DFT results

| formula | symmetry | lab value | theory | average volume per atom [Å^3/atom] |
|---|---|---|---|---|
| CuPt-ordered AlAs2Ga | - | - | PBEsol | 22.8 |
| Cu2SiO4 | I41/amd | - | SevenNet-0 (machine-learned potential) | 11.1 |
| BiCuO3 | R-3c, no. 167 | - | PBE | 13.7 |
| CoCuFe2 | Pmmm, no. 47 | - | PBE | 11.7 |
| BiSbSnTe4 | R3m, no. 160 | - | rev-vdW-DF2 | 33.4 |
| LaLuO6Y2 | Cm, no. 8 | - | PET-OMat-S (machine-learned potential) | 14.3 |
| zinc-blende cadmium selenide | - | CdSe (P63mc): volume 28.05 Å³/atom (diffraction) | SCAN | 28.8 |
| BReW | Fmmm, no. 69 | - | SevenNet-0 (machine-learned potential) | 12.2 |
| AgAu3Pt | P1, no. 1 | - | EAM (force field) | 16.4 |
| Ca2SeTe | R-3m | - | PET-OMAD-S (machine-learned potential) | 28.1 |
| SSeW | R3m, no. 160 | - | CHGNet 0.3.0+D3(BJ) (machine-learned potential) | 18.6 |
| WMo2Si6 | C222 | - | PBE | 13.6 |
| L12 trinickel silicide | - | - | LDA | 10.1 |
| LiPTe4Zn | I-4, no. 82 | - | PET-OMAD-S (machine-learned potential) | 30.5 |
| Al2AsP | P4/mmm, no. 123 | - | PBEsol | 17.0 |
| Al2GaInSe2Te2 | C2, no. 5 | - | PBEsol | 25.8 |